{"compound": "orthorhombic LaYO3", "space_group": "Pnma, no. 62", "method": "r²SCAN+rVV10", "theoretical bandgap [eV]": 4.97}
{"compound": "orthorhombic TiAsSe", "space_group": "Immm, no. 71", "method": "r2SCAN meta-GGA", "density [g/cc]": 6.19, "energy relative to competing phases [meV per atom]": 21, "cohesive energy [eV/atom]": 4.34, "D(EF) [per eV per atom]": 0.16}
{"compound": "LuYAl2O6", "space_group": "P21/m", "method": "r2SCAN meta-GGA", "net spin moment [μB per atom]": 0.00}
{"compound": "YH3", "space_group": "P63cm", "method": "QSGW", "theoretical bandgap [eV]": 1.46, "measured": "YH3 (P63cm): optical gap = 2.66 eV (at room temperature, by optical transmission, on an epitaxial film)"}
{"compound": "monoclinic Li2V3O7", "space_group": "C2/m, no. 12", "method": "r²SCAN+U", "theoretical direct band gap [eV]": 1.15}
{"compound": "alpha-YC2", "method": "r2SCAN meta-GGA", "shear modulus [GPa]": 47, "Young modulus [GPa]": 124}
{"compound": "TmLuO3", "space_group": "R32", "system": "U: 5, valence: 3", "method": "r²SCAN+U, with Tm³⁺ and U = 5 eV", "r2SCAN+U energy of the highest occupied 4f state [eV]": -1.9, "r2SCAN+U energy of the lowest unoccupied 4f state [eV]": 4.4}
{"compound": "orthorhombic CsBaGaBi2", "space_group": "Ima2, no. 46", "method": "r²SCAN+rVV10", "net spin moment [μB per atom]": 0.00}
{"compound": "hexagonal CeRu3B2", "space_group": "P6/mmm, no. 191", "method": "r2SCAN meta-GGA", "shear modulus [GPa]": 111.2, "Young modulus [GPa]": 289}
{"compound": "cubic Ca3Au3Sb4", "space_group": "I-43d, no. 220", "method": "r2SCAN meta-GGA", "density [g/cc]": 7.71, "energy relative to competing phases [meV per atom]": 86, "cohesive energy [eV/atom]": 3.41, "D(EF) [per eV per atom]": 0.54}
{"compound": "monoclinic Rb2AuBr4", "space_group": "P2/m, no. 10", "method": "HSE06 hybrid DFT", "theoretical direct band gap [eV]": 0.79}
{"compound": "Na2RhTiO6", "space_group": "R3", "method": "r2SCAN meta-GGA", "net spin moment [μB per atom]": 0.00}